DFT results

Crystal & Symmetry & expt. & Functional & Result \\
\hline
MgAl$_2$O$_4$ spinel & - & bulk modulus = 197 GPa (spinel), volume = 9.87 Å³/atom (diffraction) & AFQMC on the volume (with the RPA's size correction) & bulk modulus by AFQMC 212.1 GPa; volume by AFQMC 9.51 Å³ per atom; correction by AFQMC to the volume 0.7 % \\
stetindite (CeSiO$_4$) & - & bulk modulus = 171 GPa (zircon, powder, 300 K, high-pressure synchrotron XRD), volume = 12.49 Å³/atom (diffraction) & AFQMC on the volume (with the RPA's size correction and r2SCAN's curve) & bulk modulus by AFQMC 192.7 GPa; volume by AFQMC 12.49 Å³ per atom \\
Mg$_3$MoN$_4$ & Pmn2$_1$, orthorhombic & - & AFQMC on the volume (with the RPA's size correction) & bulk modulus by AFQMC 117 GPa; volume by AFQMC 12.89 Å³ per atom; correction by AFQMC to the volume 0.9 % \\
CaYBiSe$_4$ & P2/m, monoclinic & - & AFQMC on the volume (with the RPA's size correction) & bulk modulus by AFQMC 45.7 GPa; volume by AFQMC 28.14 Å³ per atom; correction by AFQMC to the volume -0.7 % \\
cubic antiperovskite Mg$_3$SbN & - & - & AFQMC on the volume (with the RPA's size correction) & bulk modulus by AFQMC 85.4 GPa; volume by AFQMC 16.36 Å³ per atom; correction by AFQMC to the volume -0.2 % \\
Ag$_2$AlBSe$_4$ & I$\bar{4}$, tetragonal & - & AFQMC on the volume (with the RPA's size correction) & bulk modulus by AFQMC 69 GPa; volume by AFQMC 21.53 Å³ per atom; correction by AFQMC to the volume -1.5 % \\